stannite copper zinc germanium sulfide (I-42m, tetragonal) by DD-r²SCANH with spin-orbit coupling => computed bandgap 1.69 eV [experimental value: band gap = 2.25 eV (stannite, 300 K, direct)]
CrRbSe<sub>2</sub> (R3m, rhombohedral) by HSE06 => computed bandgap 1.67 eV
Hf<sub>7</sub>CaSrO<sub>16</sub> (R3, rhombohedral) by HSE06 => computed bandgap 6.12 eV
zinc sulfate (I-4, tetragonal) by HSE06 => computed bandgap 6.71 eV
Cu8In4Al4Te15Se (P1) by HSEsol => computed bandgap 1.51 eV
PdNi<sub>4</sub>Zr (F-43m, cubic) by r²SCAN => computed bandgap 0.00 eV
ZnCN2 (I-42d) by DD-r²SCANH with spin-orbit coupling => computed bandgap 6.10 eV [experimental value: band gap = 4.32 eV (indirect gap)]
Zn2SiO4 (R-3) by an optimally tuned hybrid with spin-orbit coupling => computed bandgap 6.47 eV [experimental value: band gap = 5.4 eV (willemite)]
InRhLu (Pnma, orthorhombic) by r²SCAN => computed bandgap 0.00 eV
Lu2SiO5 (P21/c) by HSE06 => computed bandgap 6.42 eV [experimental value: Lu2SiO5 (C2/c): optical gap = 6.6 eV (8 K)]
W<sub>8</sub>PdBa<sub>7</sub>O<sub>32</sub> (P1, triclinic) by B3LYP => computed bandgap 3.68 eV
CaSrGe (Pnma, orthorhombic) by HSE06 => computed bandgap 0.85 eV
MgHfO3 (R-3) by HSE06 => computed bandgap 6.74 eV
Li3YN2 (Ia-3) by HSE06 => computed bandgap 3.01 eV
SnSiO<sub>3</sub> (P2/c, monoclinic) by r²SCAN+rVV10 => computed bandgap 2.68 eV
Ga<sub>2</sub>GeI<sub>8</sub> (C2/m, monoclinic) by G0W0 with spin-orbit coupling => computed bandgap 3.13 eV